Calculated properties

When Pt2CuAl (Pmmm) is calculated with DFT-LDA, the volume is 13.3 Å3/atom.
We ran GGA-PBEsol on MgHfRhGa (F-43m) and found that its volume is 16.4 Å3/atom.
We ran r²SCAN on Ta2Ni2GeSi (Pmc21) and found that its volume is 13.6 Å3/atom.
When Co4Al2SiGe3 (Cm) is calculated with PET-OMat-S (machine-learned potential), the volume is 13.4 Å3/atom.
When ZrTiNi4Te6 (Pm) is calculated with BEEF-vdW, the volume is 24.5 Å3/atom.
When MnCoZn2 (I4/mmm) is calculated with GGA-PBEsol, the volume is 12.2 Å3/atom.
When Ca3Ag7Zn2 (R-3m) is calculated with r2SCAN+D3(BJ), the volume is 20.1 Å3/atom.
We ran r²SCAN on Mn8Ga3Ge (Amm2) and found that its volume is 15.6 Å3/atom.
We ran GGA-PBEsol on Ni2AgAl3 (P3m1) and found that its volume is 13.7 Å3/atom.
In experiments on TaSn2 (Fddd), the volume is 22.04 Å³/atom (diffraction). We ran SevenNet-0 (machine-learned potential) on TaSn2 (P6_222) (remark: doubtful: it relaxed to a cell whose proportions differ from the given one's by over 8%) and found that its volume is 21.9 Å3/atom.
We ran MACE-MPA-0 (machine-learned potential) on AuCuIn4 (P4/mmm) and found that its volume is 23.5 Å3/atom.
When HgP2 (Pna2_1) is calculated with SevenNet-l3i5 (machine-learned potential), the volume is 24.0 Å3/atom.
When MgCd4Se2Te3 (R3m) is calculated with PET-MAD-S 1.6 (machine-learned potential), the volume is 32.3 Å3/atom.
When Al3GaPSb3 (Pm) is calculated with r²SCAN, the volume is 27.1 Å3/atom.
Experimentally, V3Ir (Pm-3n) has a volume of 13.70 Å³/atom (diffraction). We ran r2SCAN+rVV10 on V3Ir (Fm-3m) and found that its volume is 13.2 Å3/atom.
When PdPt2Pb7 (Fmm2) is calculated with PET-OMAD-S (machine-learned potential), the volume is 24.8 Å3/atom.
We ran GGA-PBEsol on LiPbTeF (P4/nmm) and found that its volume is 21.4 Å3/atom.
When La4GeP2 (Cmcm) is calculated with r²SCAN, the volume is 30.1 Å3/atom.
In experiments on CaSnO3 (Pnma), the volume is 12.42 Å³/atom (diffraction). We ran r²SCAN on CaSnO3 (Pnma) and found that its volume is 12.4 Å3/atom.
When BaMgAuSiGe (C222_1) is calculated with r²SCAN, the volume is 22.6 Å3/atom.
We ran PET-OMat-S (machine-learned potential) on ordered Zr1.5Ti1.5Ir (R32) and found that its volume is 17.9 Å3/atom.
When Cd3S2Te (C2/c) is calculated with PET-OMAD-S+D3(BJ) (machine-learned potential), the volume is 21.3 Å3/atom.
We ran r²SCAN on Hf2Zr3N4 (P-3m1) and found that its volume is 13.2 Å3/atom.
We ran GGA-PBEsol on TiV2C2 (R-3m) and found that its volume is 10.4 Å3/atom.
When Ba2OsH6 (Fm-3m) is calculated with vdW-DF2, the volume is 15.5 Å3/atom.
When ZrCu3 (P6_3/mmc) is calculated with EAM (force field), the volume is 15.4 Å3/atom.
We ran r²SCAN on La2RhPtP2 (P-6m2) and found that its volume is 20.9 Å3/atom.
We ran r²SCAN on Ba2UMnO6 (Fm-3m) and found that its volume is 15.1 Å3/atom.
In experiments on CsAuO (I4/mmm), the volume is 26.54 Å³/atom (diffraction). When CsAuO (I4/mmm) is calculated with r2SCAN+D3(BJ)-ATM, the volume is 26.5 Å3/atom.
We ran GGA-PBEsol on SrGaBi (Pnma) and found that its volume is 31.3 Å3/atom.
We ran r²SCAN on YMn3Al3GaO12 (R-3) (remark: not the ground state) and found that its volume is 9.4 Å3/atom.
When BaIn2Ga2 (I4/mmm) is calculated with r²SCAN, the volume is 26.0 Å3/atom.